PBE run on KBS2 [R3m] finished: electron effective mass m* = 0.20 m_0
PET-OMat-S (machine-learned potential) run on TaCr3Si4 [R3, rhombohedral], [0001] axis strained uniaxially by +2% finished: total energy per atom referenced to zero strain = 4.382 meV/atom, tension-positive uniaxial stress = 5.223 GPa
PBE run on L21 TiCo2Sn finished: lattice parameter along the a axis = 6.089 angstrom, D_calc = 8.370 g/cm³, mean nearest-neighbor separation = 2.637 angstrom; vs lab value: a = 6.077 Å, density 8.49 g/cm³ (AlCu2Mn type, X-ray density)
LDA run on ZrV3Si8 [C222, orthorhombic] (remark: doubtful: it includes the strain energy of another functional's geometry) finished: formation energy per atom = -0.51 eV/atom
SevenNet-0 (machine-learned potential) run on RuCo3Si4 [R3, rhombohedral], [1-100] axis strained uniaxially by +1% finished: atomic volume = 11.5 Å³ per atom
AM05 run on Pb2BiNbO6 [Amm2, orthorhombic] finished: atomic volume = 17.3 Å³ per atom
MACE-MPA-0 (machine-learned potential) run on Ga3YN4 [Cm, monoclinic] finished: atomic volume = 13.2 Å³ per atom
PBEsol run on In2GaP3 [P3m1, trigonal], with the lattice vectors of In2GaAs3 finished: incompressibility = 40 GPa
PET-OMAD-S (machine-learned potential) run on tin antimonide (SnSb) [P-6m2, hexagonal] finished: atomic volume = 26.2 Å³ per atom; vs lab value: SnSb (Fm-3m): volume 28.79 Å³/atom (diffraction)
GFN1-xTB (tight binding) run on GeSi7 [R3m, rhombohedral], (0001) biaxial strain, ε_∥ = -2.25%, ε_⊥ = 0 finished: calculated band gap E_g = 0.30 eV
r2SCAN run on ZrGeSi2O8 [P3m1, trigonal] finished: harmonic mean of the directional hole effective masses = 2.036 m_0
PBE run on Be2TaVC2 [P-6m2], +0.75% biaxial strain in the (10-10) plane finished: N(E) within ~0.2 eV of E_F = 0.506 states/eV per atom, total energy per atom referenced to zero strain = 1.435 meV/atom, ⟨σ_∥⟩ (tension positive) = 3.458 GPa
r²SCAN+D3(BJ) run on Ta2W2Se7Te [P1, triclinic], uniaxially strained by +2.4% along [001], zero transverse strain finished: mean nearest-neighbor separation = 2.575 angstrom, minimum first-shell coordination distance d_min of Se = 2.547 angstrom, longest Se–neighbour distance in the first coordination sphere = 2.615 angstrom
LDA run on SnMoS3Se [P3m1, trigonal], at p = 6 GPa finished: calculated band gap E_g = 0.00 eV
PBE run on TiVGeSi3 [C2, monoclinic] finished: lattice parameter along the a axis = 4.758 angstrom, b-axis length = 8.238 angstrom, lattice parameter c = 4.880 angstrom, D_calc = 5.080 g/cm³, mean nearest-neighbor separation = 2.527 angstrom, conventional unit cell angle β = 119.1 degrees
r2SCAN run on C15 MgZn2 [Fd-3m, cubic], initial structure: Fd-3m finished: N(E) within ~0.2 eV of E_F = 0.207 states/eV per atom
PET-OMat-S (machine-learned potential) run on MnZnS2 [Cm, monoclinic], (001) biaxial strain, ε_∥ = +1.5%, ε_⊥ = 0 finished: total energy per atom referenced to zero strain = 4.207 meV/atom, ⟨σ_∥⟩ (tension positive) = 2.054 GPa
PBE run on shandite-type Co3Sn2S2, under biaxial strain of +3% in the (10-10) plane finished: atomic volume = 16.3 Å³ per atom; vs lab value: unstrained Co3Sn2S2 (R-3m): volume 15.54 Å³/atom (diffraction)
r2SCAN run on Ti2Te3 [P-31c, trigonal], [0001] axis strained uniaxially by +1.6% finished: lattice parameter along the a axis = 6.767 angstrom, lattice parameter c = 12.88 angstrom, D_calc = 6.223 g/cm³, mean nearest-neighbor separation = 2.780 angstrom, minimum first-shell coordination distance d_min of Ti = 2.778 angstrom, longest Ti–neighbour distance in the first coordination sphere = 3.091 angstrom
PBE run on MnSnSe3 [R3, rhombohedral], [0001] axis strained uniaxially by +1% finished: lattice parameter along the a axis = 6.764 angstrom, lattice parameter c = 18.90 angstrom, D_calc = 5.464 g/cm³, mean nearest-neighbor separation = 2.590 angstrom, minimum first-shell coordination distance d_min of Sn = 2.801 angstrom, longest Sn–neighbour distance in the first coordination sphere = 2.865 angstrom
optB86b-vdW run on AlCu [Pm-3m, cubic], at p = 6 GPa finished: N(E) within ~0.2 eV of E_F = 0.307 states/eV per atom
LDA run on Ca2SbF [R-3m] (remark: doubtful: it includes the strain energy of another functional's geometry) finished: formation energy per atom = -1.83 eV/atom
PBEsol run on L12 MnZn3, with the lattice vectors of TiZn3 finished: N(E) within ~0.2 eV of E_F = 0.599 states/eV per atom, mean Fermi speed = 5.146 10⁵ m/s, spin polarization near the Fermi level = -37.82 %, G_H = 35.95 GPa, isotropic Young's modulus in the Voigt–Reuss–Hill (VRH) scheme = 90.45 GPa, elastic stiffness constant C11 = 87.66 GPa
MACE-MPA-0 (machine-learned potential) run on GaAl2N3 [Cmc2_1, orthorhombic] finished: atomic volume = 11.0 Å³ per atom
r2SCAN run on Fe4C2AsCl [P-6m2] finished: N(E) within ~0.2 eV of E_F = 0.468 states/eV per atom, spin polarization near the Fermi level = -38.80 %, highest spin magnetic moment among all atomic sites = 2.411 μ_B
PET-OMAD-S+D3(BJ) (machine-learned potential) run on β-Si3N4 [P63/m] finished: formation energy per atom = -1.33 eV/atom; vs lab value: formation enthalpy -828 kJ/mol (powder, 298.15 K, fluorine combustion calorimetry)
LDA run on Ge2InGaTe5 [P3m1] finished: density of states at the Fermi level = 0.410 states/eV per atom
optB88-vdW run on Ta2Nb2AsP3 [Cm, monoclinic], under biaxial strain of +1.2% in the (010) plane finished: atomic volume = 16.8 Å³ per atom
PW91 run on TmMg [Pm-3m, cubic] finished: highest spin magnetic moment among all atomic sites = 1.276 μ_B
MACE-MPA-0+D3(BJ) (machine-learned potential) run on GaYO3 [P3m1] finished: elastic stiffness constant C44 = 63.59 GPa, ν (Hill average) = 0.341, longitudinal acoustic velocity (polycrystalline average) = 5.106 km/s, S-wave velocity of the polycrystalline material = 2.508 km/s, Debye temperature derived from elastic moduli = 360.8 K
PET-OMAD-S (machine-learned potential) run on VNbC2 [Fd-3m, cubic] finished: formation energy per atom = -0.53 eV/atom
rev-vdW-DF2 run on rock-salt scandium nitride finished: formation energy per atom = -2.22 eV/atom; vs lab value: formation enthalpy -285 kJ/mol, or -1.48 eV/atom (298 K)